compound  space group  case  method  remark  result  lab value
Al2GaLiAs2Se2  P-4m2, no. 115  -  r2SCAN+rVV10  -  atomic volume 22.7 Å^3/atom  -
Cd2Sb4SiBr8(11-20) surface  P3m1, no. 156  -  r2SCAN+rVV10  -  surface energy σ 0.41 J m-2  -
Mo13N24  R-3m, no. 166  -  r2SCAN+rVV10  -  atomic volume 9.4 Å^3/atom  -
In3CuP2Te2  P-4m2, no. 115  -  r2SCAN+rVV10  -  E_f -0.33 eV per atom  -
Ga2AgLiO4  Pc, no. 7  -  DFT-r2SCAN  -  net magnetic moment μ 0.00 μB per atom  -
Ba3LiSbO6(01-12) surface  R-3c, no. 167  -  DFT-r2SCAN  -  surface energy σ 0.85 J m-2  -
Th5Al16La8Sr3O48  I-42m, no. 121  -  DFT-r2SCAN  -  E_f -3.54 eV per atom  -
NaLi2Sr8Cu2Si4I2Cl3  R-3m  -  r2SCAN+rVV10  -  K_0 34 GPa  -
Ca7Ag24AuF48  Cmm2  -  DFT-r2SCAN  -  atomic volume 15.9 Å^3/atom  -
Ti2B2C  R-3m, no. 166  -  DFT-r2SCAN  -  modulus of elasticity in shear 236 GPa; Young modulus 542 GPa  -
monoclinic Mo2ZrO8  C2/c, no. 15  -  DFT-r2SCAN  -  E_f -2.51 eV per atom  -
AlCoW6Ta2  P2/m, no. 10  -  DFT-r2SCAN  the magnetic order is undecided  largest atomic magnetic moment 1.49 μ_B; magnetisation μ_0M 0.00 T; magnitude of the spin polarisation of the Fermi-level density of states 0.00 %; energy change from FM to the most stable non-FM ordering -2 meV per magnetic atom  -
ScPd5Au4  Cmmm  (151) surface  DFT-r2SCAN  -  work function Φ 4.87 eV  -
Sn4HfO10  Pmma, no. 51  -  DFT-r2SCAN  -  atomic volume 12.2 Å^3/atom  -
Hf2GaAl  P21/c  -  DFT-r2SCAN  -  rms electron velocity at the Fermi level 3.61 10⁵ m/s; plasma frequency ω_p along a 2.94 eV; ω_p,b 2.94 eV; plasma frequency along the c axis 2.28 eV  -
PbGe4O10  Pnnm, no. 58  -  r2SCAN+rVV10  -  modulus of elasticity in shear 119 GPa; Young modulus 303 GPa  -
K2PbSnBr2Cl4  P21/c  (11-1) surface  r2SCAN+rVV10  perhaps lowered by a distortion  surface energy σ 0.24 J m-2  -
In2Na2K8OS7  P1, no. 1  -  r2SCAN+rVV10  -  net magnetic moment μ 0.00 μB per atom  -
Sr3WO6  R-3  -  DFT-r2SCAN  -  E_f -2.98 eV per atom  -
BeNaAs  P6_3/mmc, no. 194  -  DD-r2SCANH with spin-orbit coupling  -  bandgap difference (lowest direct − fundamental, DD-r2SCANH) 0.36 eV  -
Tl3Ga3(TeO6)(AsO4)2  P321  Zn on Ga's site  the study of a defect (r2SCAN, against HSE06's band edges, with one trapped carrier's self-interaction removed)  -  ΔH_f of the defect at E_F = E_VBM + E_g/2 in its most favorable growth limit -0.07 eV  -
Heusler SnTiPd2(111) surface  Fm-3m, no. 225  -  DFT-r2SCAN  -  surface energy σ 1.36 J m-2  -
In16PbSe7S16(201) surface  Cm, no. 8  -  DFT-r2SCAN  may be polar  surface energy σ 0.33 J m-2  -
Li2FeO2  C2/m  ion: Li, by: vacancy, directions: 1  a learned potential (on structures that it relaxed and DFT didn't)  -  MLIP migration energy for vacancy-mediated Li diffusion along the most favorable pathway 0.26 eV  -
CuBSe2  P-4m2, no. 115  -  r2SCAN+rVV10  -  atomic volume 16.8 Å^3/atom  -
Ba2HfSnO6  P4/mmm  (201) surface  DFT-r2SCAN  -  surface energy σ 1.31 J m-2  -
Ta2Sc3Au2N4  P-3m1, no. 164  no spin  r2SCAN+rVV10  -  theoretical density 11.12 g/cm^3; atomization energy per atom 6.57 eV per atom; DOS at E_F 0.367 per eV per atom  -
PrMg2Ni9  R-3m  -  DFT-r2SCAN  4f moments left out  largest atomic magnetic moment 0.45 μ_B; magnetisation μ_0M 0.24 T; magnitude of the spin polarisation of the Fermi-level density of states 51 %; energy change from FM to the most stable non-FM ordering 13 meV per magnetic atom  -
Nb2MgO6  P-3, no. 147  -  DD-r2SCANH with spin-orbit coupling  -  theoretical electronic band gap 5.84 eV  Nb2MgO6 (Pbcn): optical gap 4.2 eV (single crystal, 15 K, optical absorption edge)
MoTaAgS4  Cmcm, no. 63  -  DFT-r2SCAN  -  modulus of elasticity in shear 31 GPa; Young modulus 82 GPa  -
Ti2Al18Ga4NiMg2Na2O41  R3m, no. 160  -  DFT-r2SCAN  -  largest atomic magnetic moment 1.62 μ_B; magnetisation μ_0M 0.00 T; energy change from FM to the most stable non-FM ordering -3 meV per magnetic atom  -
Sr8Ti7GeO24  Pm-3m  -  DFT-r2SCAN  -  net magnetic moment μ 0.00 μB per atom  -